When a free-standing 2D crystal of HfSn$_2$S$_6$ (#12) (number of layers: 2) is calculated with DFT (LDA), the CBM depth below vacuum is 5.93 eV. When Ca3Rh8In (Cm) is calculated with DFT (r2SCAN), the DOS within ~0.4 eV of E$_F$ is 0.948 states/eV per atom. When a substitutional dysprosium impurity at the lutetium site in scheelite-type LuVO$_4$ (#88) (1 out of 4) is calculated with DFT (r2SCAN), the ΔE$_{sub}$ is 0.04 eV. We ran rMS-RPBEl on a neutral Se-on-Au antisite in K3AuSe2 (R-3c) (24-atom cell, from the pure elements) (remark: doubtful: it includes the strain energy of another functional's geometry) and found that its defect formation enthalpy ΔH$_f$ is 1.06 eV. When a neutral Sn-on-Pt antisite in Ta6PtSn (Pm-3) (32-atom cell, from the pure elements) is calculated with LAK (remark: doubtful: it includes the strain energy of another functional's geometry), the defect formation enthalpy ΔH$_f$ is 1.56 eV. When Cu$_3$Ag$_3$O$_2$ (#1) is calculated with MACE-MPA-0 (machine-learned potential), the bulk modulus B is 102 GPa. When a substitutional rhodium impurity at the molybdenum site in A15 Mo$_3$Si (#223) (1 out of 24) is calculated with r2SCAN+D3(BJ)-ATM+SOC, the ΔE$_{sub}$ is 0.78 eV. We ran DFT (r2SCAN) on the neutral yttrium vacancy (site 2 of 2) in La$_3$Y$_2$LuO$_9$ (#156) (supercell size: 45 atoms) and found that its average outward breathing displacement of the defect's nearest neighbours is 0.291 Å and its max. displacement of host atoms is 0.803 Å. We ran MEAM (force field) on TiNi$_3$ (#139) (remark: without LO-TO splitting) and found that its highest phonon wavenumber at q = 0 (without LO–TO splitting) is 338 1/cm. When a substitutional lutetium impurity at the niobium site (12-fold site) in Nb$_5$Se$_4$ (#87) (1 out of 15) is calculated with r2SCAN+SOC, the DOS within ~0.4 eV of E$_F$ is 0.548 states/eV per atom. When Mg$_2$Pd$_4$Pt$_2$B (#139) is calculated with DFT (r2SCAN), the DOS within ~0.4 eV of E$_F$ is 0.468 states/eV per atom and the mixing enthalpy with respect to Fm-3m Mg$_2$Pt$_6$B and Fm-3m Mg$_2$Pd$_6$B is -17.75 meV/atom. We ran DFT-PBEsol on the neutral carbon vacancy in Si$_{11}$C (#115) (supercell size: 48 atoms) and found that its DOS within ~0.4 eV of E$_F$ is 0.099 states/eV per atom. When a substitutional tin impurity at the bismuth site in Pd$_9$Al$_2$Bi (#123) (1 out of 4) is calculated with rev-vdW-DF2 (remark: doubtful: it includes the strain energy of another functional's geometry), the ΔE$_{sub}$ is -1.10 eV. We ran r2SCAN+D3(BJ) on a substitutional antimony impurity at the tin site (site 2 of 4) in VSn$_4$S$_3$Se$_7$ (#156) (1 out of 12) (remark: doubtful: it includes the strain energy of another functional's geometry) and found that its ΔE$_{sub}$ is 0.90 eV. We ran DFT-PBEsol on K$_2$SbBr$_5$(100) (#5) (thickness t = 11.8 Å) and found that its VBM depth below vacuum is 6.08 eV. When ordered Si$_{0.5}$Ge$_{0.125}$Sn$_{0.375}$ (#146) is calculated with mBEEF, the DOS within ~0.4 eV of E$_F$ is 0.231 states/eV per atom. When the neutral aluminum vacancy in Ti$_4$CrAlN$_2$ (#187) (supercell size: 32 atoms) is calculated with DFT (LDA) (remark: doubtful: the run may have ended in a false, metastable or unconverged electronic or spin state), the DOS within ~0.4 eV of E$_F$ is 1.094 states/eV per atom, the total spin moment per cell is 0.000 Bohr magnetons and the largest on-site spin moment is 0.000 Bohr magnetons. We ran MACE-MPA-0+D3(BJ) (machine-learned potential) on RbLiCd$_3$O$_4$(010) (#8) (thickness t = 5.5 Å) and found that its γ$_{surf}$ is 0.94 J m-2. We ran rVV10 on IrI₃ (iridium iodide) (C2/m) (remark: doubtful) and found that its CBM effective mass is 0.74 mₑ. When Bi$_2$Si$_3$O$_9$ (#176) is calculated with PBEsol+D3, the calculated widest gap in the density of states around E$_F$ is 3.427 eV and the calculated highest occupied to lowest unoccupied eigenvalue gap is 3.427 eV. We ran SCAN+rVV10 on a neutral lanthanum-on-yttrium antisite in La$_3$Y$_2$Sn$_3$ (#193) (supercell size: 32 atoms) and found that its DOS within ~0.4 eV of E$_F$ is 0.875 states/eV per atom. When a neutral Sn-on-W antisite (next to 1 S and 5 Se) in W3SnS4Se4 (Pm) (24-atom cell, from the pure elements) is calculated with DFT (r2SCAN) (remark: doubtful: it includes the strain energy of another functional's geometry), the defect formation enthalpy ΔH$_f$ is 4.07 eV. When Nb$_2$V$_3$Mo$_2$(0001) (#166) (thickness t = 18.7 Å) is calculated with DFT (r2SCAN), the average nearest-neighbour interatomic distance is 2.589 Å, the film thickness measured between the outermost atomic centers is 17.21 Å and the minimum nearest-neighbour distance is 2.341 Å. When Sc$_3$AuO$_6$ (#2) is calculated with DFT (r2SCAN), the volume per atom is 11.5 Å3/atom. When Co$_2$Ag$_2$Cu$_3$ (#8) is calculated with hybrid DFT (HSE06), the DOS within ~0.4 eV of E$_F$ is 0.246 states/eV per atom. When PuB$_2$C (#166) is calculated with DFT-PBEsol, the magnetic moment is 1.16 μ_B/atom. In experiments on La3Ga5SnO14 (P321), the band gap is 4.6 eV (UV-vis absorption edge). When langasite-type La$_3$Ga$_5$SnO$_{14}$ is calculated with r2SCANh, the calculated electronic band gap is 4.97 eV. When a neutral Ni vacancy in TiCo2Ni (P4/mmm) (32-atom cell, from the pure elements) is calculated with MACE-MPA-0 (machine-learned potential), the defect formation enthalpy ΔH$_f$ is 2.41 eV. We ran hybrid DFT (HSE06) on the neutral scandium vacancy in Sc$_3$Hf$_5$N$_8$ (#166) (supercell size: 32 atoms) and found that its DOS within ~0.4 eV of E$_F$ is 0.167 states/eV per atom. When MgRuIn2 (Cmcm) is calculated with r2SCAN+rVV10 (remark: doubtful: it includes the strain energy of another functional's geometry), the ΔE$_f$ is -0.11 eV/atom. As measured, undoped Si3N4 (P31c) has an optical gap of 5.6 eV (powder, diffuse reflectance edge). When a substitutional indium impurity at the silicon site (site 2 of 2) in α-Si$_3$N$_4$ (1 out of 12) is calculated with hybrid DFT (HSE06) (remark: doubtful: the k-mesh, or the interpolation on it, may be too coarse), the calculated widest gap in the density of states around E$_F$ is 4.512 eV and the calculated highest occupied to lowest unoccupied eigenvalue gap is 0.000 eV. When NiTi$_2$O$_5$ (#63) is calculated with hybrid DFT (HSE06), the calculated widest gap in the density of states around E$_F$ is 3.135 eV, the calculated highest occupied to lowest unoccupied eigenvalue gap is 3.135 eV and the largest on-site spin moment is 1.726 Bohr magnetons.